compound	space group	case	theory	remark	result	lab value
rhombohedral LuAl3O6	R3	biaxial ε_∥ = +2.25%, (11-20) plane	SevenNet-l3i5 (machine-learned potential)	-	mean atomic volume 10 Å³ per atom	-
Cd2SeTe	P3m1	+1.6% biaxial strain in the (0001) plane, other dimensions held	GGA-PBEsol	-	computed band-gap energy 0.2 eV	-
orthorhombic PdHg2Zn	Pmm2	ε_biax = +3% in the (001) plane, all other strains zero	optB88-vdW	doubtful	strain energy per atom 15.67 meV atom⁻¹	-
tetragonal Nb5Ge3	-	-	GGA-PBE	-	near-Fermi-level density of states (DOS, window half-width ≈ 0.4 eV) 0.448 states/eV per atom	-
monoclinic NaFeTi2F11	C2/m	-	r²SCAN	-	maximum spin magnetic moment on a single atom 3.790 μ_B	-
LiTaO3	P4/mbm	-	GW (G0W0 from PBEsol)	-	computed smallest valence-to-conduction band gap at the same k-point 4.057 eV	LiTaO3 (R3c): smallest direct gap = 4.9 eV (298 K)
rhombohedral VNi2AlO6	R3	-	MACE-MPA-0 (machine-learned potential)	-	lowest ω_opt(Γ) (< 0 if imaginary) 176.4 1/cm	-
trigonal Cd3ZnSe4	P3m1	biaxial ε_∥ = -2.25%, (0001) plane	GGA-PBE	-	mean atomic volume 27 Å³ per atom	-
siderite (FeCO3)	R-3c	-	r²SCAN	doubtful: it includes the strain energy of another functional's geometry	heat of formation -1.4 eV per atom	formation enthalpy = -740.6 kJ/mol (298 K)
hexagonal Ga2TeSe	P6_3mc	-	HSE06@PBE	-	computed smallest valence-to-conduction band gap at the same k-point 1.063 eV	GaTe0.5Se0.5 (alloy, monoclinic, C2/m): band gap = 1.8 eV (nanostructure, photoluminescence)
rhombohedral NaNbO3	R3c	-	GGA-PBE	-	⟨ε_∞⟩ 5.142; static refractive index n(0) averaged over directions 2.268; Δn (n_e − n_o) -0.094	-
NbSSe	-	sheet	GFN1-xTB (tight binding)	-	lowest ω_opt(Γ) (< 0 if imaginary) 138.9 1/cm	-
trigonal NiCuAl3	P-3m1	-	EAM (force field)	-	polycrystalline shear modulus in the Voigt-Reuss-Hill approximation 10.36 GPa; E_VRH 29.90 GPa; stiffness matrix element C11 103.9 GPa; stiffness matrix element C12 98.12 GPa; stiffness matrix element C13 64.13 GPa; stiffness matrix element C33 126.6 GPa	-
orthorhombic TaNbAsP	Imm2	[100] axis strained uniaxially by +2%	SCAN	-	computed band-gap energy 0.0 eV	-
gamma-TiH	P4_2/mmc	biaxial ε_∥ = -2.4%, (001) plane	WC	doubtful: the k-mesh, or the interpolation on it, may be too coarse	near-Fermi-level density of states (DOS, window half-width ≈ 0.2 eV) 0.587 states/eV per atom	-
monoclinic HgZnS2	Cm	-	GGA-PBE	-	reciprocal of the direction-averaged inverse hole effective mass 0.207 m_e	-
tetragonal GeSiO4	P-42_1m	-	PBE0@PBE	-	computed smallest valence-to-conduction band gap at the same k-point 5.716 eV	-
ScInN2	R-3m	+2.4% uniaxial strain along [1-100]	r²SCAN	-	computed smallest valence-to-conduction band gap at the same k-point 2.799 eV	-
rutile GeO2	P42/mnm	+1.5% biaxial strain in the (001) plane	rigid-ion Morse (force field)	-	strain energy per atom 6.229 meV atom⁻¹; ⟨σ_∥⟩ (tension positive) 6.813 GPa	-
tetragonal Ba2CaWS6	I4/m	biaxial ε_∥ = -2%, (001) plane	PET-MAD-S 1.6 (machine-learned potential)	-	mean atomic volume 25 Å³ per atom	-
trigonal NbWC	P3m1	[11-20] axis strained uniaxially by -1%	GGA-PBEsol	-	lattice parameter a 3.075 Å; length of lattice vector c 4.769 Å; mass per unit volume 12.35 g/cc; mean NN distance 2.127 Å; min. Nb–1NN distance 2.161 Å; distance from Nb to its farthest first-shell neighbor 2.170 Å	-
rhombohedral CdZn6O7	R3m	-	MACE-MPA-0 (machine-learned potential)	-	bulk modulus B 119 GPa	-
orthorhombic RuCo2Si6	Immm	-	r²SCAN	doubtful: it includes the strain energy of another functional's geometry	heat of formation -0.4 eV per atom	-
tetragonal Li2CuS2	P-4m2	P-4m2 chemical order, 100% hetero-pairs	PET-OMAD-S (machine-learned potential)	-	mean atomic volume 17 Å³ per atom	-